Computed values

compound & symmetry & system & method & calculated band gap [eV] & experiment \\
\hline
Mg$_6$SO$_3$Se$_2$ & P1, #1 & - & HSE & 2.7 & - \\
ordered Ta$_{0.5}$Nb$_{1.5}$Ti$_{0.5}$Hf$_{0.5}$Si$_2$ & Pm, #6 & - & r2SCAN+D3(BJ) & 0.0 & - \\
Mg3ZnO4 & C2/m & at 3 GPa & HSE & 5.3 & - \\
CdZnMg$_4$S$_6$ & C2/m, #12 & P = 20 GPa & PBEsol+D3(BJ) & 1.7 & - \\
ordered AuBr$_{0.5}$I$_{0.5}$ & P$\bar{4}$2$_1$m, #113 & uniaxial strain ε = +0.5% along [110] & GW (G0W0 from HSE06) & 2.6 & - \\
Tl$_3$TeBr & C2/m, #12 & +3% equibiaxial strain in (100), other strain components zero & HSE & 1.0 & - \\
Ti$_2$Hf$_2$CN$_3$ & P$\bar{3}$m1, #164 & in the unit cell of Hf$_2$Zr$_2$CN$_3$ & r²SCAN & 0.0 & - \\
RuCrZrV & P4mm, #99 & in the unit cell of TaZrCrRu & WC & 0.0 & - \\
ZnCaGe & P6$_3$/mmc, #194 & in the unit cell of CaZnSi & HSE & 0.0 & - \\
Ga$_3$Ni$_3$Ir$_3$MgLi$_2$ & Imm2, #44 & - & BEEF-vdW & 0.0 & - \\
MgLa2TiO6 & C2/m & +2.4% uniaxial strain along [001], other dimensions held & HISS & 5.6 & - \\
ordered Mg$_{0.4}$Cd$_{0.6}$Te & R$\bar{3}$m, #166 & - & optB88-vdW & 0.0 & Mg0.4Cd0.6Te (alloy, F-43m): band gap = 2.35 eV (film, 5 K) \\
CdNaPO$_4$ & I$\bar{4}$, #82 & - & r2SCAN0 & 6.0 & - \\
ordered Hg$_{0.25}$Cd$_{0.75}$Te & Amm2, #38 & - & DFT-LDA & 0.2 & Hg0.25Cd0.75Te (alloy, F-43m): optical gap = 1.15 eV (film, electrodeposited as x = 0.72, annealed at 300 C with Hg loss, optical absorption) \\
ordered In$_{0.4}$Al$_{0.6}$As$_{0.6}$P$_{0.4}$ & Imm2, #44 & P = 4 GPa & optB88-vdW & 1.2 & - \\
PbTi2O5 & Pmmn & at 4.5 GPa & evGW0@PBEsol & 4.2 & - \\
PtNaPS$_4$ & I4/mcm, #140 & P = 1 GPa & HSE & 2.5 & - \\
ordered YTe$_{0.5}$S$_{0.5}$ & R3m, #160 & - & OFR2 & 0.0 & - \\
Cd$_5$ZnS$_2$Te$_4$ & P3m1, #156 & - & HSE & 1.1 & - \\
PtCaP & P6$_3$/mmc, #194 & - & HSE & 0.0 & - \\
V$_2$ZnO$_6$ & Amm2, #38 & P = 8 GPa & r2SCAN+D3(BJ) & 1.9 & V2ZnO6 (C2/m) at ambient pressure: band gap = 2.09 eV (powder, diffuse reflectance) \\
Na2AuCuSe2 & C2/m & - & HSE & 1.4 & - \\
ZrCl4 & I-42m & at 2 GPa & HISS & 6.1 & - \\
RuTa & Pmmn, #59 & in the unit cell of MoRu & GGA-PBEsol & 0.0 & - \\